Crystal, Symmetry, Case, Method, Remark, Result, measured
Ga5P3As2, R3m, "(11-20) surface, 4.0-Å-thick slab", DFT (LDA), doubtful: it includes the strain energy of another functional's geometry, surface energy 0.71 J m⁻², -
BaSrTiSnO6, I-4, -, DFT-PBE, -, m_e* 0.57 m0, -
wurtzite lithium iodide, -, "(10-10) surface, 4.0-Å-thick slab", PBE+D2, -, theoretical E_g (direct) 4.755 eV, "LiI (P63mc): optical gap = 6.12 eV (film, exciton spectrum)"
yttrium orthotantalate, C2/m, -, DFT-PBE, -, "relative permittivity ε_r (electronic contribution, averaged over directions) 4.037; static refractive index n(0) averaged over directions 2.009", -
MgZnO2, Cm, -, optB88-vdW, -, average volume per atom 12.3 Å3/atom, -
C, -, "P substituting for C in a sheet, 5.56% P", DFT-PBE, -, EA 4.37 eV, -
TiPtSi2, Pmn21, "(100) surface, 7.1 Å film", DFT-PBEsol, -, work function Φ 3.85 eV, -
GeSb2Se4, R3m, -, r2SCAN+rVV10, -, average volume per atom 26.0 Å3/atom, -
cadmium indium selenide, I-42m, "(101) surface, 5.3-Å-thick slab", DFT-PBEsol, -, EA 4.62 eV, -
3R-MoTe2, R3m, "sheet, 3 layers", HSE06@PBE, -, theoretical E_g (direct) 1.448 eV, bulk MoTe2 (P63/mmc): smallest direct gap = 1.06 eV (spectroscopic ellipsometry)
RuRhAl2, P4/mmm, -, DFT-PBE, -, wavenumber of the lowest-lying optical phonon at the Brillouin zone centre (negative if imaginary) 93.73 cm-1, -
BaSn5, P6/mmm, -, rVV10, doubtful, N(E) within ~0.4 eV of E_F 0.440 states/eV per atom, -
rock salt caesium chloride, Fm-3m, "(110) surface, 14.6-Å-thick slab", MS2, -, EA 0.82 eV, -
Al3P2As, -, "thin (100)-oriented layer, film thickness ~8 Å, {110}-oriented with respect to the parent cubic axes, Sb in place of the outermost As", hybrid DFT (HSE06), -, theoretical E_g (direct) 2.253 eV, -
ZrTa4C5, C2/m, "(100) surface, 13.7-Å-thick slab", DFT (r2SCAN), -, theoretical VBM–CBM gap 0.00 eV, -
L10 MnGa, P4/mmm, "(110) surface, 5.7 Å film", DFT-PBEsol, -, net magnetic moment μ 1.41 μ_B/atom, -